Computed values

- orthorhombic MnRuPtPd in Pmmm: MACE-MPA-0 (machine-learned potential) (remark: not the ground state) compression modulus 199 GPa
- AgCuPdSn in F-43m: PBEsol mass per unit volume 10.35 g/cm^3, average nearest-neighbour interatomic distance 2.744 Å, lattice parameter a 6.336 Å, average distance from the Pd site to its 8 nearest neighbors 2.744 Å
- trigonal LiBS2 in P3m1, -1% uniaxial deformation along [0001]: LDA lattice parameter a 3.292 Å, unit-cell parameter c 6.065 Å, mass per unit volume 2.389 g/cm^3, average nearest-neighbour interatomic distance 1.944 Å, minimum distance from B to its nearest neighbors 1.753 Å, longest B bond length in the first coordination shell 1.753 Å
- In2O3 in Pbcn, -1.2% uniaxial strain along [001]: PBEsol average volume per atom 12 Å³ per atom; vs expt.: unstrained In2O3 (R-3c): volume = 12.61 Å³/atom (diffraction)
- cubic BP in F-43m, using the BAs cell parameters: PBE (remark: without LO-TO splitting) maximum zone-center phonon frequency (no LO-TO splitting) 668 cm-1; vs expt.: unstrained BP (zinc blende, F-43m): highest zone-centre phonon = 794 cm⁻¹ (300 K, Raman scattering)
- monoclinic VPt3Se8 in P2/m: LDA average volume per atom 20 Å³ per atom
- rhombohedral CdCl2 in R-3m, +1.5% shear deformation between [1-100] and [0001]: rev-vdW-DF2 softest optical mode frequency at q = 0 (negative if unstable) 126.3 cm-1
- orthorhombic W2VSi6 in Fmmm: PBE enthalpy of formation -0.4 eV per atom
- rhombohedral Mg5Zn3O8 in R3m, -2.25% biaxial strain parallel to (0001): r2SCANh+D4 theoretical direct band gap 4.150 eV
- B1 InN: PBE mass per unit volume 8.198 g/cm^3, average nearest-neighbour interatomic distance 2.354 Å, lattice parameter a 4.708 Å, minimum pair distance r_min around In sites 2.354 Å; vs expt.: InN (P63mc): density = 6.81 g/cm³ (298 K)
- cubic ReO3, +1.5% biaxial strain parallel to (110): PBEsol softest optical mode frequency at q = 0 (negative if unstable) 332.4 cm-1
- hexagonal La2BiAlO6 in P-6m2, using the La2YAlO6 cell parameters: PBE electron effective mass m* 0.60 m0